Ta2Ti5 in I4/mmm
functional: DFT-r2SCAN
volume per atom: 17.4 A^3/atom

Sr₂Ca₂Sb₂S in #139
functional: DFT-PBEsol
volume per atom: 31.9 A^3/atom

MnPt₂Ni₉ in #164
functional: DFT-PBEsol
volume per atom: 11.4 A^3/atom

Rb2SeI6 in Fm-3m
functional: DFT-r2SCAN
volume per atom: 42.3 A^3/atom

BiSbSeTe2 in P2/m
functional: rVV10
volume per atom: 33.2 A^3/atom

Nb₃IrPd₂ in #123
functional: DFT-r2SCAN
volume per atom: 16.0 A^3/atom

Rb₄Br₃I in #65
functional: PET-OMAD-S (machine-learned potential)
volume per atom: 42.2 A^3/atom

Sr₅SSe₄ in #139, at 3 GPa
functional: DFT-PBEsol
volume per atom: 27.5 A^3/atom

FrRbAg₂Te₂ in #164
functional: PET-MAD-S 1.6 (machine-learned potential)
volume per atom: 37.0 A^3/atom

In5NSb4 in I-4
functional: r2SCAN+rVV10
volume per atom: 29.5 A^3/atom

MgSnTe2 in R-3m, at 1.5 GPa
functional: PET-OMAD-S (machine-learned potential)
volume per atom: 27.5 A^3/atom

In₄GaP₅ in #82
functional: DFT-PBEsol
volume per atom: 24.2 A^3/atom

Cd₂Zn₂SSe₃ in #38
functional: Stillinger-Weber (force field)
volume per atom: 24.4 A^3/atom

MgCoGe in #129, -0.75% biaxial strain in the (001) plane
functional: HISS
volume per atom: 14.9 A^3/atom

indium monoxide in #139, at 4 GPa
functional: PET-OMat-S (machine-learned potential)
volume per atom: 18.2 A^3/atom

Fr₂PBr₅ in #107
functional: BEEF-vdW
volume per atom: 44.7 A^3/atom

α-TiCr₂, +3% biaxial strain in the (001) plane
functional: MACE-MPA-0 (machine-learned potential)
volume per atom: 13.7 A^3/atom
experimental value: unstrained TiCr2 (P63/mmc): volume 14.05 Å³/atom (diffraction)

hafnium diselenide in #166
functional: r2SCAN+rVV10
volume per atom: 25.9 A^3/atom

WZ aluminum arsenide, -1.2% uniaxial strain along [0001]
functional: DFT-PBEsol
volume per atom: 22.7 A^3/atom
experimental value: unstrained AlAs (F-43m): volume 22.67 Å³/atom (diffraction)

FePtNi in #107, +0.8% biaxial strain in the (110) plane
functional: DFT-r2SCAN
volume per atom: 12.9 A^3/atom

In₂PSb in #12
functional: SOGGA11
volume per atom: 24.7 A^3/atom

Y3AlO in Pm-3m
functional: DFT-HSE06
volume per atom: 20.9 A^3/atom

BaScGeF in #129, +2% biaxial strain in the (110) plane
functional: BEEF-vdW
volume per atom: 26.8 A^3/atom

epsilon-triiron nitride
functional: DFT-HSE06
remark: doubtful
volume per atom: 11.3 A^3/atom
experimental value: volume 10.58 Å³/atom (diffraction)

tellurium disulfide in #166, -1% biaxial strain in the (0001) plane
functional: r2SCAN+D3(BJ)
volume per atom: 24.6 A^3/atom

Mg₄Zn₂GeO₈ in #139
functional: DFT-PBEsol
volume per atom: 10.0 A^3/atom

SrGaP in P3m1
functional: DFT-r2SCAN
volume per atom: 24.4 A^3/atom

NbWAu₂ in #47
functional: DFT-PBEsol
volume per atom: 16.4 A^3/atom

Al3P2Sb in I-4m2, -2% biaxial strain in the (001) plane
functional: SOGGA
volume per atom: 22.5 A^3/atom

PtRuCuAl in #131
functional: DFT-PBEsol
volume per atom: 13.1 A^3/atom

orthorhombic ruthenium diboride, -0.5% biaxial strain in the (100) plane
functional: DFT-r2SCAN
volume per atom: 8.9 A^3/atom
experimental value: unstrained RuB2 (Pmmn): volume 8.97 Å³/atom (diffraction)

tetragonal Heusler FeRh₂Sn
functional: DFT-r2SCAN
remark: not the ground state
volume per atom: 15.0 A^3/atom